First-principles data

| Compound | Symmetry | Case | Method | Remark | Result | lab value |
|---|---|---|---|---|---|---|
| Ni2AgCu5 | Pmm2 | -3% uniaxial strain along [100] | HSE | - | density of states N(E) averaged over approximately EF ± 0.2 eV 0.309 states/eV per atom; strain-induced change in total energy 4.288 meV atom⁻¹; σ (uniaxial, tension positive) -3.605 GPa | - |
| C27H20OS2 | P-1, triclinic | - | rVV10 | doubtful | hole effective mass (harmonic mean over directions) 4.664 mₑ | - |
| CsGeTaS5 | P-1, triclinic | at 3 GPa | r²SCAN | - | longest S bond length in the first coordination shell 2.529 Å; (V − V0)/V0 -12.88 % | - |
| PbAl2ZrO6 | Amm2, orthorhombic | - | GGA-PBEsol | - | lowest zone-center optical phonon frequency (negative if imaginary) 80.54 1/cm; average ε∞ 5.003; lowest photon energy hν with α ≥ 10 μm⁻¹ 4.087 eV; spectral reflectance at 589 nm 16.78 %; n(589 nm) 2.387; optical constant k at λ = 589 nm 0.000 | - |
| Pd2Ge3 | P63/mmc | - | rev-vdW-DF2 | - | cell volume per atom 18.5 A^3/atom | - |
| LaIrGa2 | Cmcm | - | rev-vdW-DF2 | - | density of states N(E) averaged over approximately EF ± 0.2 eV 0.642 states/eV per atom | - |
| Au6In5Bi | R32, rhombohedral | +4.5% strain along [1-100], no Poisson relaxation | HSE12 | - | calculated band gap Eg 0.00 eV | - |
| C5H7N3O3 | P21/c, monoclinic | at 2 GPa | rVV10 | - | lowest zone-center optical phonon frequency (negative if imaginary) 38.86 1/cm | - |
| In6AlSb7 | R3, rhombohedral | - | GGA-PBEsol | - | K0 43 GPa | - |
| Cd5HgS3Te3 | Cm, monoclinic | ε_biax = +0.8% in the (001) plane | M06-SX | - | calculated min. direct gap 1.175 eV | - |
| TiCo | Pm-3m, cubic | ε_biax = -2% in the (110) plane | GGA-PBEsol | - | density ρ 7.107 g/cc; average distance from each atom to its closest neighbor 2.495 Å; shortest bond length from Co to its first coordination sphere 2.495 Å; longest Co bond length in the first coordination shell 2.568 Å; perpendicular strain ε⊥ along the (110) normal 2.239 % | - |
| ordered Hf0.8Zr0.2S2 | C2/m, monoclinic | under +4.5% shear between [010] and [001] | HSE06+D3(BJ) | - | calculated min. direct gap 1.788 eV | - |
| C10H20N6NiO8S2 | P-1 | at 0.5 GPa | rVV10 | - | lowest zone-center optical phonon frequency (negative if imaginary) 72.22 1/cm | - |
| W4S2Se5Te | P3m1, trigonal | - | rev-vdW-DF2 | - | cell volume per atom 20.5 A^3/atom | - |
| PtIr2Si2 | P-3m1 | - | RPA@r2SCAN | doubtful: it includes the strain energy of another functional's geometry | E_f -0.51 eV atom⁻¹ | - |
| C22H10Cl4N2 | P-1 | - | HSE06+D3 | - | cell volume per atom 12.7 A^3/atom | volume = 12.57 Å³/atom (174 K, diffraction) |
| Cr5Fe3 | Cmmm, orthorhombic | - | GGA-PBEsol | - | density of states N(E) averaged over approximately EF ± 0.2 eV 1.048 states/eV per atom; spin polarization near the Fermi level 33.70 %; modulus of rigidity (Hill average) 116.8 GPa; E_VRH 304.0 GPa; largest single-site spin moment (m_max) 1.939 μB; VRH Poisson's ratio 0.301 | - |
| K2CaCl4 | I4/mmm | - | r²SCAN | - | calculated min. direct gap 5.617 eV | - |
| Na4TeO5 | I4 | - | HSE | - | calculated band gap Eg 3.58 eV | - |
| CaRuPb2O6 | R-3 | +4.5% uniaxial strain along [1-100] | HSE | - | density of states N(E) averaged over approximately EF ± 0.2 eV 0.167 states/eV per atom; spin polarization near the Fermi level 99.66 %; largest single-site spin moment (m_max) 1.519 μB | - |
| ScTa5 | Cmmm | at 1 GPa | GGA-PBEsol | - | calculated band gap Eg 0.00 eV | - |
| CeNiSi | I41md, tetragonal | - | MACE-MPA-0 (machine-learned potential) | - | K0 98 GPa | - |
| Li3MgCd4 | P-4m2, tetragonal | - | GGA-PBEsol | - | calculated band gap Eg 0.00 eV | - |
| Ti3ZrBi2P2 | P3m1, trigonal | - | r²SCAN | - | elastic constant C33 182.4 GPa; elastic constant C44 97.86 GPa; VRH Poisson's ratio 0.249; vL (polycrystal) 5.146 km s⁻¹; transverse sound velocity vt of the polycrystalline aggregate 2.977 km s⁻¹; elastic Debye temperature θD 364.9 K | - |